vdW-DF-cx run on HfZrTiGeO8 (P222) (remark: doubtful) finished: electron effective mass m* = 2.27 m₀
DFT (PBEsol) run on orthorhombic Ti4CN (F222, No. 22) finished: mass per unit volume = 4.747 g/cm^3, average nearest-neighbor distance = 2.056 Å, mean bond length at the N site for 6-fold coordination = 2.070 Å, mean bond length at the C site for 6-fold coordination = 2.079 Å
hybrid DFT (HSE06) run on zincblende Si0.5Ge0.5, (110) slab, H-passivated thin film, t = 9.9 Å finished: computed E_gap = 1.82 eV; vs experiment: Si0.5Ge0.5 (alloy, amorphous): optical gap 1.43 eV (film, hydrogenated a-Si,Ge:H, about 50 at.% Ge, magnetron sputtered, Tauc plot)
DFT-LDA run on monoclinic GeSiN2O (P21, No. 4), V_O×, supercell size: 30 atoms finished: computed max. energy gap near E_F = 3.576 eV, computed ε(lowest unoccupied) − ε(highest occupied) = 3.576 eV
DFT (r2SCAN) run on tetragonal Nb3Sb (P42/mmc, No. 131), Zr_Nb (site 1 of 2), -2.4% biaxial strain in the (001) plane, 1/24 doping (remark: doubtful: it includes the strain energy of another functional's geometry) finished: substitutional energy = 0.37 eV
DFT (PBEsol) run on CaAu2Cd, slab cut parallel to the (110) plane, roughly 7 Å in thickness, outermost Ca sites occupied by Ag finished: workfunction = 4.53 eV
PBEsol+D3 run on Ga2NP (R3m), neutral H interstitial, 28-atom cell (remark: doubtful) finished: DOS near E_F (about ±0.4 eV) = 0.100 states/eV per atom
DFT (PBE) run on trigonal Cs2RbSn3I9 (P-3m1, No. 164) finished: mass per unit volume = 4.147 g/cm^3, average nearest-neighbor distance = 3.392 Å, lattice parameter along the a axis = 8.873 Å, cell length c = 10.86 Å, mean bond length at the Cs site for 12-fold coordination = 4.441 Å, mean bond length at the Rb site for 12-fold coordination = 4.425 Å
DFT (PBEsol) run on Ca4ClF7 (P-43m) finished: average high-frequency dielectric constant = 2.468, orientationally averaged refractive index in the long-wavelength limit = 1.571, refractive index difference n_e − n_o = 0.000
DFT (PBEsol) run on MAX-phase Ta2GaC, (11-20) slab, 6.2 Å thin film finished: computed E_gap = 0.00 eV
HSEsol run on rhombohedral ordered Cd0.5Hg0.5S0.5Se0.5 (R3m, No. 160), (11-20) slab, 6.4 Å thin film finished: electron affinity = 4.22 eV
HSE06@PBE run on α-GeS, two-dimensional (2D) nanosheet, 3-layer-thick film finished: computed E_gap = 2.02 eV; vs experiment: GeS (Pnma): band gap 1.6 eV (nanostructure, 60 layers, absorption edge)